DFT results

1. tetragonal N3Ti2Zr (I4/mmm): r2SCAN meta-GGA length of lattice vector a 3.102 Å, c lattice constant 13.13 Å, mass density 6.019 g cm⁻³, average nearest-neighbour interatomic distance 2.102 Å, minimum first-shell distance around Zr 2.193 Å, longest Zr bond length in the first coordination shell 2.226 Å
2. monoclinic AuI4Tl (C2/m): r2SCAN meta-GGA length of lattice vector a 8.327 Å, b-axis lattice constant 14.19 Å, c lattice constant 4.552 Å, mass density 6.007 g cm⁻³, average nearest-neighbour interatomic distance 2.821 Å, interaxial angle β in the conventional cell 110.9 °
3. rhombohedral ordered Mg0.25Cd0.75S0.5Se0.5 (R3m), (0001) plane strained biaxially by +1%: HSE06 hybrid DFT length of lattice vector a 3.938 Å, c lattice constant 37.95 Å, mass density 5.705 g cm⁻³, average nearest-neighbour interatomic distance 2.747 Å, minimum first-shell distance around Mg 2.670 Å, longest Mg bond length in the first coordination shell 2.755 Å
4. AuSnAs (C2): r2SCAN meta-GGA length of lattice vector a 7.823 Å, b-axis lattice constant 6.537 Å, c lattice constant 6.649 Å, mass density 8.584 g cm⁻³, average nearest-neighbour interatomic distance 2.555 Å, interaxial angle β in the conventional cell 117.3 °
5. tetragonal Ge3PtSr (I4mm): r2SCAN meta-GGA length of lattice vector a 4.514 Å, c lattice constant 10.11 Å, mass density 8.071 g cm⁻³, average nearest-neighbour interatomic distance 2.665 Å, minimum first-shell distance around Ge 2.479 Å, longest Ge bond length in the first coordination shell 2.695 Å [measured: a = 4.486, c = 10.136 Å (X-ray powder diffraction)]
6. tetragonal AlKSe2 (I-42d), at 4 GPa: HSE06 hybrid DFT length of lattice vector a 7.122 Å, c lattice constant 8.031 Å, mass density 3.653 g cm⁻³, average nearest-neighbour interatomic distance 2.554 Å, minimum first-shell distance around K 3.141 Å, longest K bond length in the first coordination shell 3.141 Å
7. trigonal Co2IrTi3 (P-3m1): DFT (PBEsol) length of lattice vector a 4.237 Å, c lattice constant 10.37 Å, mass density 9.345 g cm⁻³, average nearest-neighbour interatomic distance 2.545 Å
8. CoNi5Cu4 (P4/mmm): DFT (PBEsol) length of lattice vector a 2.470 Å, c lattice constant 17.57 Å, mass density 9.402 g cm⁻³, average nearest-neighbour interatomic distance 2.456 Å, minimum first-shell distance around Ni 2.424 Å, longest Ni bond length in the first coordination shell 2.508 Å